Calculated properties

- rock-salt YTe (space group Fm-3m): r2SCAN+rVV10 volume 29 Å^3/atom; vs expt.: volume = 28.57 Å³/atom (diffraction)
- Ca3N (space group R-3c): r²SCAN volume 30 Å^3/atom
- CsFe4Te4 (space group C2/m, No. 12): r²SCAN volume 28 Å^3/atom
- Ag2GeTe3 (space group Cmc21): r2SCANh volume 31 Å^3/atom
- NdClF2 (space group R-3m): rev-vdW-DF2 volume 18 Å^3/atom
- RhIrAl6 (space group P-6m2): r²SCAN volume 15 Å^3/atom
- In3SnO6 (space group R-3, No. 148): r2SCAN+rVV10 volume 14 Å^3/atom
- Co7As (space group P-6m2, No. 187): r²SCAN volume 11 Å^3/atom
- Ta4WC4 (space group I4/m, No. 87): r²SCAN volume 12 Å^3/atom
- Be2AlVO6 (space group C2): r²SCAN volume 8 Å^3/atom
- LiSc2O3 (space group I4/mmm, No. 139): r²SCAN volume 10 Å^3/atom
- NO2F (space group Cmcm): r2SCAN+rVV10 volume 13 Å^3/atom